Within r2SCAN, tetragonal Hf₂Te (space group No. 139) (at the lattice parameters of Ti₂Te) is found to have a mean nearest-neighbour distance of 2.893 Å and an average nearest-neighbor distance at the 10-coordinate Hf site of 2.900 Å.
monoclinic ZnCd₃O₂S₂ (space group No. 5) was studied in MACE-MPA-0+D3(BJ) (machine-learned potential), where its cell volume per atom equals 18.9 A^3/atom.
cubic Mg₄TeSe₃ (space group No. 221) was studied in r2SCAN, where its cell volume per atom equals 22.0 A^3/atom.
cubic Li₂O (space group No. 225) (+4.5% shear deformation between [001] and [110]) was studied in r2SCAN, where its calculated direct gap E_g,dir equals 6.114 eV.
Within r2SCAN, tetragonal LiIn₅ (space group No. 123) is found to have a formation enthalpy of -0.10 eV/atom.
Within PBEsol, tetragonal InGa₂AlP₄ (space group No. 111) is found to have a cell volume per atom of 21.4 A^3/atom.
Within HSE06+BSE, rhombohedral CdHfO₃ (space group No. 148) is found to have a refractive index at λ = 589 nm from the Bethe–Salpeter equation of 2.194.
orthorhombic Bi₄Se₃O₄ (space group No. 38) was studied in PBEsol (remark: without LO-TO splitting), where its ω_max(Γ) equals 408 cm⁻¹.
tetragonal In₃As₂Sb (space group No. 119) was studied in PET-OMAD-S (machine-learned potential), where its cell volume per atom equals 30.3 A^3/atom.
SrRh2As2 (space group I4/mmm) was studied in HSE06, where its formation enthalpy equals -0.96 eV/atom.
tetragonal LaScRh (space group No. 129) was studied in HSE06, where its calculated bandgap equals 0.00 eV.
powellite (CaMoO₄) ([110] axis strained uniaxially by +1.5%) was studied in PET-OMAD-S (machine-learned potential) (remark: without LO-TO splitting), where its ω_max(Γ) equals 862 cm⁻¹. In experiments on unstrained CaMoO4 (I41/a), the highest zone-centre phonon is 879 cm⁻¹ (spontaneous Raman).
monoclinic Rb₃BAs₂ (space group No. 15) was studied in HSE06 (remark: without LO-TO splitting), where its ω_max(Γ) equals 986 cm⁻¹.
monoclinic AgBS₂ (space group No. 12) was studied in LDA, where its mean density of states in a window of roughly ±0.2 eV centred on E_F equals 0.327 states/eV per atom.
YGaN2 (space group P-4m2) was studied in PBEsol, where its formation enthalpy equals -0.90 eV/atom.
Within SG4, hexagonal BaAu (space group No. 194) is found to have a formation enthalpy of -0.54 eV/atom.
cubic ZrMnCoGe (space group No. 216) ((001) biaxial strain, ε = +3%) was studied in HSE06, where its cell volume per atom equals 14.0 A^3/atom.
Within r2SCAN, orthorhombic Ti₃NbC₂N₂ (space group No. 65) is found to have a cell volume per atom of 10.1 A^3/atom.
tetragonal Cs₂BaSrBi₂ (space group No. 115) was studied in PBE0+SOC, where its highest Γ-point phonon frequency of the simulation cell equals 121.7 cm⁻¹ and its excess enthalpy over a mechanical mixture of P4/nmm CsSrBi and P4/nmm CsBaBi equals 6.190 meV atom⁻¹.
Within HSE06, triclinic ZnTlAlSeTe₃ (space group No. 1) is found to have a D_calc of 5.741 g/cc, a mean nearest-neighbour distance of 2.566 Å, a cell parameter a of 5.957 Å, a unit-cell parameter b of 5.964 Å, a unit cell dimension c of 7.427 Å and an average nearest-neighbor distance at the 4-coordinate Tl site of 2.820 Å.
Within PET-MAD-S 1.6 (machine-learned potential), CaCuZn2 (space group R3m) is found to have a G_VRH of 24.76 GPa, a VRH Young's modulus of 64.10 GPa, an elastic stiffness constant C11 of 121.8 GPa, an elastic stiffness constant C12 of 51.16 GPa, an elastic stiffness constant C13 of 21.17 GPa and an elastic stiffness constant C33 of 68.46 GPa.
theta-Al₂O₃ was studied in PBEsol, where its calculated bandgap equals 4.54 eV. As measured, it has a band gap of 7.4 eV (θ).
Within PBE0, rock-salt CdS (space group Fm-3m) (-1% uniaxial strain along [111]) is found to have a calculated direct gap E_g,dir of 3.163 eV. Experiment gives unstrained CdS (P63mc) a band gap of 2.42 eV (bulk).
Within r2SCAN, tetragonal MoAuAl (space group No. 107) is found to have a D_calc of 11.27 g/cc, a mean nearest-neighbour distance of 2.763 Å, a cell parameter a of 2.765 Å, a unit cell dimension c of 12.33 Å and an average nearest-neighbor distance at the 12-coordinate Mo site of 2.821 Å.
monoclinic Mg₃Cu₆AlGa₂ (space group No. 12) was studied in PET-OMAD-S (machine-learned potential), where its bulk modulus B_0 equals 91 GPa.
Within r2SCAN+rVV10, tetragonal TiZr₂Zn₃ (space group No. 123) is found to have a mean density of states in a window of roughly ±0.4 eV centred on E_F of 0.528 states/eV per atom.
monoclinic Rb₂AuCuSe₂ (space group No. 12) was studied in r2SCAN+D3(BJ)-ATM, where its formation enthalpy equals -0.83 eV/atom.
tetragonal MgSiSb₂ (space group No. 122) was studied in PET-OMAD-S (machine-learned potential), where its G_VRH equals 17.27 GPa, its VRH Young's modulus equals 45.96 GPa, its elastic stiffness constant C11 equals 66.24 GPa, its elastic stiffness constant C12 equals 38.30 GPa, its elastic stiffness constant C13 equals 37.95 GPa and its elastic stiffness constant C33 equals 51.27 GPa.
Within LDA, tetragonal MnFeGa₂ (space group No. 123) is found to have a net magnetization of 0.99 μ_B/atom.
hexagonal NbIr₃ (space group No. 194) was studied in r2SCAN, where its cell volume per atom equals 14.8 A^3/atom. In experiments on NbIr3 (Pm-3m), the volume is 14.72 Å³/atom (diffraction).
Within LDA, tetragonal Sn₂GeSi (space group No. 115) is found to have a wavenumber of the lowest-lying optical phonon at the Brillouin zone centre (negative if imaginary) of 54.52 cm⁻¹.
tetragonal Mg₄PdTl (space group No. 97) was studied in HSE12s+SOC, where its cell volume per atom equals 21.2 A^3/atom.